{"compound": "C9H8BrNS", "space_group": "P-1, triclinic", "system": "at a pressure of 0.5 GPa", "method": "rVV10", "remark": "doubtful: the cells may differ in a second way, such as a distortion that only some of them made, so their differences needn't come from the stated change", "calculated band gap [eV]": 1.7}
{"compound": "Ti3Ir2NiAl2Si", "space_group": "Amm2, orthorhombic", "method": "HSE06", "calculated band gap [eV]": 0.0}
{"compound": "Pt5SSe8Te", "space_group": "P3m1, trigonal", "system": "biaxially strained by +1.5% in the (0001) plane", "method": "GFN1-xTB (tight binding)", "calculated band gap [eV]": 0.0}
{"compound": "Hf2ScN", "space_group": "P6_3/mmc, hexagonal", "system": "(10-10) in-plane biaxial strain of +3%, no out-of-plane cell relaxation", "method": "r²SCAN", "calculated band gap [eV]": 0.0}
{"compound": "KYbSe2", "space_group": "P63/mmc", "method": "AM05", "calculated band gap [eV]": 0.0}
{"compound": "PtNi2Al4", "space_group": "R-3m", "method": "PBEsol", "calculated band gap [eV]": 0.0}
{"compound": "GaAl2B2Sb5", "space_group": "R3m, rhombohedral", "system": "R3m-type order, 20% pairs of dissimilar atoms", "method": "HSE06", "calculated band gap [eV]": 0.2}
{"compound": "alpha-N", "space_group": "Pa-3, cubic", "system": "Pa-3 symmetry before optimization", "experiment": "N2 (Pa-3): optical gap 8.5 eV (film, 6 K, VUV absorption)", "method": "evGW@r2SCAN", "calculated band gap [eV]": 15.2}
{"compound": "Mg2CdSnSe4", "space_group": "Pmmm, orthorhombic", "method": "PBEsol", "calculated band gap [eV]": 0.0}
{"compound": "alpha-Bi2SeO5", "space_group": "Aem2", "system": "+3% biaxial strain in the (010) plane", "method": "r2SCAN+D3(BJ)", "calculated band gap [eV]": 3.5}
{"compound": "Cs2Hg2Br2I3Cl", "space_group": "Pm, monoclinic", "method": "RS-DDH", "calculated band gap [eV]": 4.0}
{"compound": "CsNaInBi", "space_group": "R3m, rhombohedral", "method": "r²SCAN", "calculated band gap [eV]": 0.6}